Computed values

1. EuBiW2O9 (Pnma, #62): r²SCAN heat of formation -2.4 eV atom⁻¹
2. GaN: revPBE heat of formation -0.3 eV atom⁻¹ [expt.: formation enthalpy -100 kJ/mol]
3. rutile-type NiF2: rVV10 heat of formation -1.9 eV atom⁻¹ [expt.: formation enthalpy -651.4 kJ/mol, or -2.25 eV/atom (298 K)]
4. Ni3S2 (R32): HSE06 heat of formation -0.4 eV atom⁻¹ [expt.: formation enthalpy -216.31 kJ/mol (298 K)]
5. K2WO4 (C2/m): BEEF-vdW heat of formation -2.3 eV atom⁻¹ [expt.: formation enthalpy -1580 kJ/mol, or -2.339 eV/atom (monoclinic)]
6. monoclinic GaTe: LDA heat of formation -0.3 eV atom⁻¹ [expt.: formation enthalpy -78.8 kJ/mol (298 K, calorimetry)]
7. Y2C electride (R-3m, #166): HSE06+D3 heat of formation -0.4 eV atom⁻¹
8. TbB2 (P6/mmm): PBE heat of formation -0.5 eV atom⁻¹
9. InI (Cmcm, #63): PET-OMat (a learned potential that was trained on PBE), at its own relaxed structure and not DFT's heat of formation -0.5 eV atom⁻¹ [expt.: formation enthalpy -116 kJ/mol (orthorhombic)]
10. Cu3SbSe4 (I-42m, #121): r²SCAN, corrected for spin-orbit coupling heat of formation -0.2 eV atom⁻¹ [expt.: formation enthalpy -178.6 kJ/mol, or -0.2314 eV/atom (298 K, EMF)]
11. CsCl-type ZrIr: optB86b-vdW heat of formation -0.8 eV atom⁻¹
12. CrP4 (C2/c): rVV10 heat of formation -0.2 eV atom⁻¹
13. α-MnSO4: rev-vdW-DF2 heat of formation -1.5 eV atom⁻¹ [expt.: formation enthalpy -1064 kJ/mol, or -1.838 eV/atom (298 K)]
14. covellite CuS: revPBE heat of formation -0.1 eV atom⁻¹ [expt.: formation enthalpy -53 kJ/mol (hexagonal)]
15. Ca4GdO(BO3)3 (Cm, #8): r²SCAN+D3 heat of formation -3.3 eV atom⁻¹
16. ThMn12-type TiBe12: B3LYP heat of formation -0.1 eV atom⁻¹
17. Tl3TaS4 (I-43m, #217): r²SCAN heat of formation -0.8 eV atom⁻¹
18. 3R-ZrCl2: LDA heat of formation -2.0 eV atom⁻¹ [expt.: ZrCl2 (phase not stated): formation enthalpy -120 kcal/mol (single crystal, 298.15 K)]
19. L12-ordered CoPt3: vdW-DF-cx heat of formation 0.0 eV atom⁻¹
20. KBaB5O9 (P21/c, #14): PBE heat of formation -2.6 eV atom⁻¹
21. PrRu4P12 (Im-3): optB86b-vdW heat of formation -0.7 eV atom⁻¹
22. LuCd4O(BO3)3 (Cm, #8): vdW-DF3-opt2 heat of formation -2.2 eV atom⁻¹
23. LuFe2O4 (R-3m, #166): revPBE heat of formation -1.9 eV atom⁻¹
24. NaBrO3 (P213): B3LYP heat of formation -0.5 eV atom⁻¹ [expt.: formation enthalpy -334.1 kJ/mol (298.15 K, National Bureau of Standards evaluation of thermochemical measurements)]